Calculated properties

We ran the Hubbard-I limit (on PBEsol, with multiplets scaled to measurement) on RbEuC2O6 [R-3, no. 148] and found that its valency of the lanthanide ion within Hubbard-I is 3 and its energy to transfer an electron from the filled bands into the 4f shell is 2.58 eV.